{"formula": "trigonal Al3B3N5As", "sg": "P3m1", "xc": "revPBE", "remark": "doubtful", "density of states within about 0.4 eV of the Fermi energy [states/eV per atom]": 0.073}
{"formula": "α-quartz germanium dioxide", "xc": "GGA-PBE", "volume [Å³ per atom]": 14.4, "measured": "volume = 13.53 Å³/atom (diffraction)"}